Calculated properties

With HSE06 hybrid DFT, we obtain for Ba2NiN2 (Fmmm) a largest local magnetic moment (spin contribution) of 1.274 μ_B.
Calculations on VSn2S5Se (P3m1) (on the lattice of ZrSn2S5Se) with HISS yield a largest local magnetic moment (spin contribution) of 1.978 μ_B.
Calculations on RbRhF6 (R-3m) with SCAN+rVV10 yield a largest local magnetic moment (spin contribution) of 1.229 μ_B.
Calculations on CaMnCr4Se8 (F-43m) (+0.5% uniaxial strain along [111]) with HLE16 yield a largest local magnetic moment (spin contribution) of 4.523 μ_B.
With DFT (PBEsol), we obtain for NiPtF6 (R-3) a largest local magnetic moment (spin contribution) of 1.610 μ_B.
With r2SCAN meta-GGA, we obtain for HfW2TiO8 (Imm2) (on the lattice of HfZr2TiO8) (remark: doubtful) a largest local magnetic moment (spin contribution) of 0.680 μ_B.
With TASK, we obtain for CoGa2Se4 (I-42m) (-1.5% biaxial strain in the (001) plane) a largest local magnetic moment (spin contribution) of 2.488 μ_B.
With DFT (PBEsol), we obtain for barium gadolinium tantalum oxide (Ba2GdTaO6) (Fm-3m) (on the lattice of Ba2ScTaO6) a largest local magnetic moment (spin contribution) of 6.736 μ_B.
With r2SCAN meta-GGA, we obtain for MoCdInF6 (P312) a largest local magnetic moment (spin contribution) of 1.992 μ_B.
With N12-SX, we obtain for Co2CrS4 (P-42m) a largest local magnetic moment (spin contribution) of 1.840 μ_B.
With MS-PBEl, we obtain for FrRuCl2F4 (P-1) (remark: not the ground state) a largest local magnetic moment (spin contribution) of 2.105 μ_B.
With HSE06 hybrid DFT, we obtain for gadolinium orthogallate (GdGaO3) (R-3c) a largest local magnetic moment (spin contribution) of 6.934 μ_B.
With HISS, we obtain for DyFe2O6 (P-31m) a largest local magnetic moment (spin contribution) of 4.915 μ_B.
Calculations on Ba3NiO4 (R-3c) (+2.4% uniaxial strain along [11-20]) with HSE06 hybrid DFT yield a largest local magnetic moment (spin contribution) of 1.520 μ_B, a strain energy Es of 2.927 meV per atom and an axial stress under uniaxial loading (tensile positive) of 2.018 GPa.
With r2SCAN+SOC, we obtain for TiV2MoO6 (R3) (-2.4% biaxial strain in the (11-20) plane) (remark: doubtful) a largest local magnetic moment (spin contribution) of 2.059 μ_B and a largest orbital moment magnitude on any atom of 0.047 μ_B.
In experiments on CaMn2P2 (P-3m1), the ordered moment is 4.2 μB (for Mn, give or take 0.5, at a low temperature, by neutron diffraction, on a single crystal). With HISS, we obtain for CaMn2P2 (P-3m1) (-1.5% uniaxial strain along [0001]) a largest local magnetic moment (spin contribution) of 4.572 μ_B.
With OFR2, we obtain for K2TiRuF6 (Fm-3m) (remark: doubtful) a largest local magnetic moment (spin contribution) of 2.466 μ_B.
Calculations on CaNi4O8 (R-3m) (+1.5% biaxial strain in the (0001) plane) with optB86b-vdW+U yield a largest local magnetic moment (spin contribution) of 1.785 μ_B.
With HSE06 hybrid DFT, we obtain for ZnMn4S2Te3 (R3m) a largest local magnetic moment (spin contribution) of 4.654 μ_B.
With PBEsol+SOC, we obtain for orthorhombic copper metagermanate (+0.5% biaxial strain in the (001) plane) (remark: not the ground state) a largest local magnetic moment (spin contribution) of 0.613 μ_B and a largest orbital moment magnitude on any atom of 0.058 μ_B.
With DFT (PBEsol), we obtain for PtMnSe4 (P2/m) (remark: not the ground state) a largest local magnetic moment (spin contribution) of 3.018 μ_B.
Calculations on PdNiF6 (R-3) (+1.5% shear strain between [0001] and [11-20]) with DFT (PBEsol) yield a largest local magnetic moment (spin contribution) of 1.546 μ_B, a strain energy Es of 0.483 meV per atom and a σ_shear of 0.882 GPa.
In the lab, CoO (Fm-3m) shows an ordered moment of 3.8 μB (for Co, bulk). With DFT (PBEsol), we obtain for cobaltous oxide (CoO) (P42/mmc) (remark: doubtful) a largest local magnetic moment (spin contribution) of 0.412 μ_B.
Calculations on Ge2RuNbO6 (R3) with HSE06 hybrid DFT yield a largest local magnetic moment (spin contribution) of 0.672 μ_B.